{"formula": "silicon(IV) oxide (SiO2)", "sg": "C2/c", "case": "(010) in-plane biaxial strain of +1.6%", "xc": "MACE-MPA-0 (machine-learned potential)", "elastic strain energy [meV per atom]": 2.196, "direction-averaged in-plane stress σip (positive for tension) [GPa]": 1.295}
{"formula": "Cr2HfTiN4", "sg": "P2/m", "case": "+1.2% shear strain between [100] and [010]", "xc": "WC", "magnetization M [μ_B/atom]": 0.5}
{"formula": "ZrSnSe4", "sg": "P-3m1", "case": "(0001) in-plane biaxial strain of +1%", "xc": "r2SCAN+D3(BJ)", "calculated minimum direct energy gap [eV]": 1.333}
{"formula": "Ba2ZrTiO6", "sg": "Amm2", "xc": "GGA-PBE", "calculated electronic band gap [eV]": 2.8, "measured": "Ba2ZrTiO6 (alloy, Pm-3m): band gap = 3.3 eV (diffuse reflectance)"}
{"formula": "ScCd2VO6", "sg": "P4/mmm", "xc": "PET-OMat-S (machine-learned potential)", "average volume per atom [Å3/atom]": 12}
{"formula": "PbSnO2", "case": "sheet, -0.75% uniaxial strain along a shortest lattice vector", "xc": "HSE06 hybrid DFT", "remark": "doubtful", "electron affinity χ [eV]": 3.0}
{"formula": "CsAg2I3", "sg": "Cmcm", "xc": "SevenNet-0 (machine-learned potential)", "bulk modulus B0 [GPa]": 9}
{"formula": "Na2Mg2CS", "sg": "P4mm", "case": "(001) in-plane biaxial strain of -1.5%", "xc": "PW91", "remark": "doubtful", "orientationally averaged effective hole mass (harmonic average) [m₀]": 1.505}
{"formula": "In2NP", "sg": "P-4m2", "xc": "MACE-MPA-0 (machine-learned potential)", "elastic tensor component C44 [GPa]": 33.61}
{"formula": "CoIr2Si6", "sg": "P-3m1", "case": "+2% [1-100] uniaxial strain", "xc": "GGA-PBE", "N(E) within ~0.2 eV of EF [states/eV per atom]": 0.338, "elastic strain energy [meV per atom]": 2.246, "applied uniaxial stress (σ > 0 for tension) [GPa]": 2.230}
{"formula": "2H-stannic sulfide", "sg": "P-3m1", "case": "ε_biax = +3% in the (0001) plane, all other strains zero", "xc": "PET-OMAD-S+D3(BJ) (machine-learned potential)", "wavenumber of the lowest-lying optical phonon at the Brillouin zone centre (negative if imaginary) [cm-1]": 197.1}
{"formula": "ordered Mo0.75W0.25Te2", "sg": "Imm2", "case": "(010) in-plane biaxial strain of +1%", "xc": "r2SCAN+rVV10", "average volume per atom [Å3/atom]": 26}
{"formula": "3R-MoS2", "sg": "R3m", "case": "+1.6% uniaxial strain along [11-20]", "xc": "DFT-LDA", "orientationally averaged effective hole mass (harmonic average) [m₀]": 0.606, "elastic strain energy [meV per atom]": 2.973, "applied uniaxial stress (σ > 0 for tension) [GPa]": 3.472, "measured": "unstrained MoS2 (2H, P63/mmc): hole mass = 0.8 m_e (in the basal plane, 20 K, ARPES)"}
{"formula": "ZrTaSiGe", "sg": "Pmm2", "case": "under an applied pressure of 4 GPa", "xc": "GGA-PBE", "distance from silicon to the furthest atom in its first coordination sphere [Å]": 3.183, "volume change [%]": -2.887}
{"formula": "PbZnO2", "sg": "P4mm", "case": "-1.2% [110] uniaxial strain", "xc": "DFT-LDA", "remark": "doubtful", "orientationally averaged effective hole mass (harmonic average) [m₀]": 0.847}
{"formula": "monoclinic hafnium dioxide", "sg": "P2_1/c", "xc": "PET-OMAD-S (machine-learned potential)", "average volume per atom [Å3/atom]": 11, "measured": "volume = 11.53 Å³/atom (diffraction)"}